First-principles data

trigonal MoSSe (P-3m1), Te substituting for S, sublattice concentration 1/8; HSE06@PBE; theoretical widest gap near the Fermi level: 1.143 eV; theoretical gap between filled and empty levels: 1.143 eV [lab value: MoSSe (P3m1): band gap 1.96 eV (film, 1 layer, 13 K, scanning tunnelling spectroscopy)]
MgGeSi2O6 (R3); rev-vdW-DF2; theoretical smallest direct gap: 3.399 eV